First-principles data

r2SCAN with spin–orbit coupling predicts that electrons in La2Ti2O7 [P21] has a 300 K Seebeck coefficient when doped to 1e+18 carriers per cubic centimeter of -580 uV/K, a 300 K Seebeck coefficient when doped to 1e+19 carriers per cubic centimeter of -383 uV/K, a 300 K Seebeck coefficient when doped to 1e+20 carriers per cubic centimeter of -194 uV/K and a 300 K Seebeck coefficient when doped to 1e+21 carriers per cubic centimeter of -76 uV/K. r2SCAN predicts that BaZrGe3O9 [P-6c2] has a maximum thickness-shear electromechanical coupling coefficient k² of 0.1 %, a max. e31,f (clamped film) of 0.07 C/m² and a maximum harvesting FOM (e_31,f)²/(ε_0ε_r) of 0.06 GPa. r2SCAN+rVV10 gives BaDyCuTe3 [Cmcm] (at 600 K) a median mean free path of heat carriers of 9.0 nm, a median heat-carrier speed of 1.6 km/s and a median lifetime of the phonons responsible for heat conduction of 5.3 ps. r2SCAN predicts that Cu2ZnSiTeS3 [No. 8] has a main Raman peak position of 324 cm^-1, a percent area of the most intense Raman band of 38, a scattering efficiency per unit path length and solid angle of the strongest Raman peak of 3000 ×10⁻⁹ per cm per sr, a total Raman scattering efficiency of 8000 ×10⁻⁹ per cm per sr and an average electronic permittivity ε_el of 7.71. HSE06 with spin–orbit coupling gives conduction-band electrons in Cu2ZrTe2Se [No. 12] a 600 K Seebeck coefficient when doped to 1e+18 carriers per cubic centimeter of -537 uV/K, a 600 K Seebeck coefficient when doped to 1e+19 carriers per cubic centimeter of -393 uV/K, a 600 K Seebeck coefficient when doped to 1e+20 carriers per cubic centimeter of -201 uV/K and a 600 K Seebeck coefficient when doped to 1e+21 carriers per cubic centimeter of -42 uV/K. HSE06 gives Ba3MgRhO6 [No. 167] a clamped-ion dielectric permittivity ε(∞) of 4.56, an optical refractive index of 2.13, a birefringence of 0.064, a reflectivity below the band gap of 0.131 and an electronic polarisability of 21.7 Å³ per formula unit. In the lab, CuS2 (Pa-3) shows a band gap of 0 eV (a metal, no gap). r2SCAN gives CuS2 (copper disulfide) [No. 205] a calculated VBM–CBM gap of 0.00 eV. r2SCAN+rVV10 gives SrAl2Te4 [No. 125] (300 K) an a-axis lattice thermal conductivity of a single 100 nm grain of 1.1 W/m·K, a lattice thermal conductivity κ_L of an individual 100 nm crystallite along the b axis of 1.1 W/m·K and a lattice thermal conductivity along the c axis within a single 100 nm grain of 2.3 W/m·K.